| Compound | Space group | System | Method | Remark | Result | experiment |
|---|---|---|---|---|---|---|
| Pb7SSe2Te4 | P1, #1 | point defect V_Pb^{0} (site 1 of 7), 28-atom cell | HSE06 | - | calculated max. energy gap near EF 0.842 eV; calculated energy separation between the highest filled and lowest empty states 0.000 eV | - |
| ilmenite zinc metastannate | - | point defect Cr_Sn, 1 in 8 | HSE06 | - | calculated max. energy gap near EF 2.594 eV; calculated energy separation between the highest filled and lowest empty states 2.594 eV; net μ_spin per cell 2 Bohr magnetons; largest local magnetic moment (spin contribution) 1.783 Bohr magnetons | undoped ZnSnO3 (R-3): band gap = 3.7 eV (powder, optical absorption) |
| BaRbBr3 | Pmmn, #59 | point defect Ca_Rb, 1 in 6 | r2SCAN | - | calculated max. energy gap near EF 3.899 eV; calculated energy separation between the highest filled and lowest empty states 0.499 eV | - |
| SrBiVO5 | P-1 | Cl substituting for O (site 3 of 5), 1 in 20 | PBEsol | - | calculated max. energy gap near EF 2.207 eV; calculated energy separation between the highest filled and lowest empty states 0.400 eV | - |
| digallium pentatelluride (Ga2Te5) | I4/m, #87 | point defect S_Ga, 1 in 8 | MN15 | doubtful | calculated max. energy gap near EF 1.467 eV | Ga2Te5 (I4/m): smallest direct gap = 1.36 eV (film, optical absorption corrected for scattering) |
| In2GaN3 | R3 | Al substituting for Ga (site 2 of 2), 1 in 8 | HSE06 | - | calculated max. energy gap near EF 1.305 eV; calculated energy separation between the highest filled and lowest empty states 1.305 eV | - |
| Rb3KH4 | Pm-3m | neutral H vacancy (next to 6 Rb), 32-atom cell | r2SCAN | - | calculated max. energy gap near EF 2.449 eV; calculated energy separation between the highest filled and lowest empty states 0.541 eV | - |
| Zn4Mg4S7Se | Pm, #6 | point defect V_S^{0} (site 6 of 7), 32-atom cell | DSH | - | calculated max. energy gap near EF 3.039 eV; calculated energy separation between the highest filled and lowest empty states 3.039 eV | - |